Calculated properties

r2SCAN run on Ti3Mo5 [Fmmm] finished: cell volume per atom = 15.7 A^3/atom
r2SCAN run on BaSnN2 [P4/nmm] finished: cell volume per atom = 17.9 A^3/atom
PBEsol run on K2AuBi [Cmcm] finished: cell volume per atom = 34.3 A^3/atom
HSE06 run on CsInS2 [I-4m2] finished: cell volume per atom = 29.7 A^3/atom
r2SCAN run on Cr3N [P6322], -1.5% biaxial strain in the (0001) plane finished: cell volume per atom = 9.8 A^3/atom
LDA run on alpha-quartz silicon dioxide [P3221], at 4.5 gigapascals finished: cell volume per atom = 11.0 A^3/atom [experimental value: SiO2 (P3121) at ambient pressure: volume 12.58 Å³/atom (diffraction)]
PBEsol run on Ca6SnO8 [Fm-3m], at 1.5 gigapascals finished: cell volume per atom = 14.1 A^3/atom
PET-OMat-S (machine-learned potential) run on Nb6Mo2WPt3 [Immm] finished: cell volume per atom = 17.0 A^3/atom
SevenNet-l3i5 (machine-learned potential) run on MoPd3 [R-3m] finished: cell volume per atom = 15.4 A^3/atom
PBEsol run on LaNiZnGe [R3m] finished: cell volume per atom = 19.1 A^3/atom
PBEsol run on K2GeMoN4 [I-4] finished: cell volume per atom = 16.4 A^3/atom
GFN1-xTB (tight binding) run on Ge2Sn [I41/amd] finished: cell volume per atom = 26.7 A^3/atom
PBEsol run on CsAg2Cl3 [Immm] finished: cell volume per atom = 27.0 A^3/atom
BLYP run on silver(I) bromide (AgBr) [P42/mnm] finished: cell volume per atom = 35.6 A^3/atom [experimental value: AgBr (Fm-3m): volume 24.04 Å³/atom (diffraction)]
PET-OMat-S (machine-learned potential) run on Ni2AuSn2 [P3m1], at 3 gigapascals finished: cell volume per atom = 17.0 A^3/atom
HSE06+D3(BJ) run on 1T-HfS2 [P-3m1], +0.5% biaxial strain in the (0001) plane finished: cell volume per atom = 21.1 A^3/atom
HSE06 run on TiNbRu3Ga [Amm2], +3% [001] uniaxial strain finished: cell volume per atom = 14.6 A^3/atom
rVV10 run on W3TeSe8 [R-3m] finished: cell volume per atom = 24.0 A^3/atom
PET-MAD-S 1.6 (machine-learned potential) run on TiW2Ru [Immm] finished: cell volume per atom = 15.4 A^3/atom
r2SCAN run on NaO2Cl [C2/c], +1% uniaxial strain along [001] finished: cell volume per atom = 14.8 A^3/atom
LDA run on Sr2IrAuC [P4/mmm] finished: cell volume per atom = 21.4 A^3/atom
r2SCAN run on MoAl [Pmma] finished: cell volume per atom = 15.2 A^3/atom
HSE06 run on La2Ga2O2Se3S [Pmc21] finished: cell volume per atom = 19.9 A^3/atom
r2SCAN run on ZrNbCN [Pmma] finished: cell volume per atom = 11.7 A^3/atom
LDA run on Pt5Au [P4/mmm], at 10 GPa finished: cell volume per atom = 14.7 A^3/atom
HSE06 run on Mo4Pt [R-3m] finished: cell volume per atom = 15.4 A^3/atom
PBEsol run on LaAlTa2O8 [Cmmm] finished: cell volume per atom = 12.4 A^3/atom
PET-OMAD-S (machine-learned potential) run on ordered Hf0.5Zr0.5N [Pmma] finished: cell volume per atom = 11.5 A^3/atom
PBEsol run on RbKCaSnO4 [P2/m], +3% isotropic strain within the (001) plane finished: cell volume per atom = 15.9 A^3/atom
PBEsol run on ZrCu2Ga2 [I4/mmm] finished: cell volume per atom = 15.1 A^3/atom
Stillinger-Weber (force field) run on ordered ZnS0.25Se0.25Te0.5 [P-42m] finished: cell volume per atom = 24.9 A^3/atom
PBEsol run on MgRhN [P42/mmc] finished: cell volume per atom = 13.2 A^3/atom